When a sheet of GeSnSTe (Amm2) (3 layers) is calculated with r²SCAN+rVV10 (remark: doubtful), the work function Φ is 4.48 eV.
When the (11-20) surface of PtSTe (P3m1) (9.6 Å film) is calculated with PBE+rVV10L, the work function Φ is 5.03 eV.
In experiments on C (graphene, P63/mmc), the work function is 4.5 eV (monolayer, UPS). We ran r²SCAN+rVV10 on a 2D form of C (R$\bar{3}$m) (3L) and found that its work function Φ is 4.33 eV.
Experimentally, PtSi (Pnma) has a work function of 4.97 eV. We ran AM05 on a (010) slab of orthorhombic PtSi (d$_{slab}$ = 5.5 Å) and found that its work function Φ is 4.75 eV.
When a (111) slab of ThTl$_3$ (~11 Å thick) is calculated with rev-vdW-DF2, the work function Φ is 3.93 eV.
When a (001) slab of YbSi (Cmcm) (d$_{slab}$ = 7.7 Å) is calculated with r²SCAN, the work function Φ is 3.59 eV.
We ran GGA-PBEsol on a (11$\bar{2}$0) slab of HfTiN$_2$ (P$\bar{6}$m2) (d$_{slab}$ = 7.6 Å) and found that its work function Φ is 3.89 eV.
We ran GGA-PBE on a (100) slab of Ti$_2$GeSi$_3$ (C2) (d$_{slab}$ = 4.2 Å) and found that its work function Φ is 4.23 eV.
We ran rev-vdW-DF2 on a (100) slab of NbWSi$_4$ (C2/m) (d$_{slab}$ = 8.0 Å) and found that its work function Φ is 4.44 eV.
When a (010) slab of Nb$_4$CN (P2$_1$/m) (d$_{slab}$ = 4.7 Å) is calculated with GGA-PBEsol, the work function Φ is 3.53 eV.
We ran PBE+D3(BJ) on a (11$\bar{2}$0) slab of MgBC (P$\bar{6}$m2) (d$_{slab}$ = 7.1 Å) and found that its work function Φ is 3.39 eV.
When a (100) slab of theta-Al$_2$Cu (d$_{slab}$ = 12.0 Å) is calculated with PBEsol+D3(BJ), the work function Φ is 4.43 eV.
We ran GGA-PBE on a (010) slab of PtNiSi$_2$ (Pmc2$_1$) (d$_{slab}$ = 22.9 Å) and found that its work function Φ is 4.66 eV.
We ran GGA-PBEsol on the (010) surface of CaLa5 (C2/m) (7.5 Å film) and found that its work function Φ is 1.96 eV.
We ran GGA-PBEsol on a (010) slab of Ta$_2$NbCN$_2$ (Amm2) (d$_{slab}$ = 13.7 Å) and found that its work function Φ is 4.50 eV.
We ran revPBE on Fe on the W site (Fe_W) in a sheet of WVS2Se2 (25% Fe) (remark: doubtful) and found that its work function Φ is 5.56 eV.
We ran GGA-PBE on the (100) surface of ε-Ag3Sn (Pmmn) (12.2 Å film) and found that its work function Φ is 4.39 eV.
Measurements on the (110) surface of Mo (Im-3m) find a work function of 4.95 eV ((110) face). We ran r²SCAN on a (110) slab of bcc Mo (d$_{slab}$ = 11.2 Å) and found that its work function Φ is 4.50 eV.
In the lab, WSi2 (I4/mmm) shows a work function of 4.7 eV (300 K). When a (110) slab of tetragonal WSi$_2$ (d$_{slab}$ = 6.8 Å) is calculated with optB88-vdW, the work function Φ is 4.52 eV.
In experiments on As (R-3m), the work function is 3.75 eV (polycrystal, not well substantiated, photoelectric). When a 2D form of gray As (4L) is calculated with r²SCAN+D3(BJ) (remark: doubtful), the work function Φ is 4.24 eV.
When a (110) slab of Li$_2$GaPTe (about 10 Å thick, orientation given in the ordered crystal's axes, with silver in place of the outermost lithium) is calculated with GGA-PBE, the work function Φ is 4.86 eV.
Experiment gives NiSi (Pnma) a work function of 4.82 eV. When a (001) slab of B20 NiSi (P2$_1$3) (d$_{slab}$ = 8.9 Å) is calculated with GGA-PBE, the work function Φ is 4.72 eV.
We ran PBE+D3(BJ) on a 2D form of orthorhombic AgF$_2$ (2L) and found that its work function Φ is 6.85 eV.
We ran GGA-PBE on a (11$\bar{2}$0) slab of ZnSiP$_2$ (P3m1) (d$_{slab}$ = 5.7 Å) and found that its work function Φ is 5.42 eV.
When a (10$\bar{1}$0) slab of ReRu (R$\bar{3}$m) (d$_{slab}$ = 4.7 Å) is calculated with vdW-DF-C09, the work function Φ is 4.73 eV.
When a (100) slab of Cu$_2$As (P4/nmm) (d$_{slab}$ = 9.4 Å) is calculated with GGA-PBEsol, the work function Φ is 4.89 eV.
When a (10$\bar{1}$0) slab of MgZn2-type HfAl$_2$ (d$_{slab}$ = 9.0 Å) is calculated with DFT-LDA, the work function Φ is 4.13 eV.
When a (110) slab of B2 CoAl (Pm$\bar{3}$m) (d$_{slab}$ = 10.0 Å) is calculated with GGA-PBE, the work function Φ is 4.68 eV.
Measurements on TaC (Fm-3m) find a work function of 3.8 eV. We ran GGA-PBE on a (110) slab of zinc-blende TaC (d$_{slab}$ = 8.5 Å) and found that its work function Φ is 3.92 eV.
Experiment gives In (I4/mmm) a work function of 4.02 eV. When a (111) slab of In (Im$\bar{3}$m) (d$_{slab}$ = 6.6 Å) is calculated with GGA-PBE, the work function Φ is 3.83 eV.
When a (010) slab of WMoSi$_4$ (film thickness ca. 8 Å, Miller indices {001} in the underlying tetragonal lattice, Al substitution at the outermost Si positions) is calculated with PW91, the work function Φ is 3.29 eV.
When a sheet of Pt2SSe3 (P2/m) (2 layers) is calculated with r²SCAN+rVV10, the work function Φ is 4.78 eV.